{"formula": "InScYN3", "sg": "I4mm, No. 107", "xc": "PBE", "lattice constant a [Å]": 3.344, "lattice constant c [Å]": 14.17, "density [g/cm³]": 6.092, "mean distance to the nearest neighbour [Å]": 2.279}
{"formula": "cubic TiSrO3", "case": "+1% [001] uniaxial strain", "xc": "PET-OMAD-S (machine-learned potential)", "lowest optical phonon at the zone centre (negative if imaginary) [cm⁻¹]": -130.2}
{"formula": "cubic PbTiO3", "sg": "Pm-3m", "experiment": "PbTiO3 (tetragonal perovskite, P4mm): highest zone-centre phonon 626.8 cm⁻¹ (ceramic, 300 K, unpolarised Raman)", "xc": "CHGNet 0.3.0 (machine-learned potential)", "remark": "without LO-TO splitting", "top optical phonon [cm⁻¹]": 392}
{"formula": "Al2O3", "sg": "R-3, No. 148", "xc": "PBEsol", "energy relative to the C2/m structure [meV/atom]": 35.18}
{"formula": "AlCrNbC", "sg": "P-6m2, No. 187", "xc": "optB88-vdW", "volume [Å³ per atom]": 13.1}
{"formula": "B2 RuNb", "xc": "PBE", "remark": "doubtful: the cell is unstable against strain in DFT", "elastic constant C11 [GPa]": 139.7, "elastic constant C12 [GPa]": 284.6, "elastic constant C44 [GPa]": 68.88}
{"formula": "Fe", "sg": "Im-3m, No. 229", "experiment": "saturation moment per atom 2.216 μB (α, bcc)", "xc": "WC", "net moment [μB per atom]": 2.02}
{"formula": "Au3Sb", "sg": "Pmm2, No. 25", "xc": "r²SCAN", "remark": "doubtful: it relaxed to a cell whose proportions differ from the given one's by over 8%; without LO-TO splitting", "top optical phonon [cm⁻¹]": 138}
{"formula": "Se", "sg": "C2/m, No. 12", "case": "at p = 4.5 GPa", "xc": "LDA", "mean Fermi velocity [10⁵ m/s]": 6.076}
{"formula": "MoW6", "sg": "Fmmm, No. 69", "case": "-0.75% [010] uniaxial strain", "xc": "EAM (force field)", "volume [Å³ per atom]": 15.8}
{"formula": "hcp Ag", "sg": "P63/mmc, No. 194", "experiment": "Ag (fcc, Fm-3m): bulk modulus 100 GPa (commercial purity)", "xc": "GFN1-xTB (tight binding)", "bulk modulus [GPa]": 113}
{"formula": "tetragonal FeTe", "sg": "P4/nmm, No. 129", "experiment": "ordered moment 2 μB (for Fe, approximate value, slight excess Fe, neutron diffraction)", "xc": "r2SCAN+rVV10", "density of states within about 0.2 eV of the Fermi level [states/eV per atom]": 0.560, "mean Fermi velocity [10⁵ m/s]": 4.113, "spin polarisation near the Fermi level [%]": 26.37, "largest spin moment on one atom [μB]": 2.602}
{"formula": "CaF2", "sg": "P42/mnm, No. 136", "experiment": "CaF2 (Fm-3m): smallest direct gap 12.1 eV (far-UV reflectance)", "xc": "PBE0@PBE", "computed smallest direct gap [eV]": 9.813}
{"formula": "Mo3WTa3", "sg": "R3m, No. 160", "case": "(0001) in-plane biaxial strain of -1.5%", "xc": "PBEsol", "energy relative to the unstrained cell [meV/atom]": 8.632, "mean in-plane stress, positive in tension [GPa]": -5.332}
{"formula": "Ni", "sg": "Fm-3m, No. 225", "experiment": "saturation moment per atom 0.6 μB (fcc)", "xc": "r²SCAN", "net moment [μB per atom]": 0.70}
{"formula": "trigonal Te", "sg": "P3121, No. 152", "experiment": "C44 32.7 GPa (single crystal), Poisson's ratio 0.33 (hexagonal), longitudinal speed of sound 2.61 km/s (hexagonal, 293 K), transverse speed of sound 1.41 km/s (polycrystal, 98% dense, ultrasonic pulse-echo), Debye temperature 152 K (calorimetric, low-temperature limit)", "xc": "PET-OMat-S (machine-learned potential)", "remark": "doubtful: it relaxed to a cell whose proportions differ from the given one's by over 8%", "elastic constant C44 [GPa]": 22.79, "Poisson's ratio (Hill average)": 0.295, "longitudinal speed of sound in a polycrystal [km/s]": 2.570, "transverse speed of sound in a polycrystal [km/s]": 1.387, "elastic Debye temperature [K]": 140.6}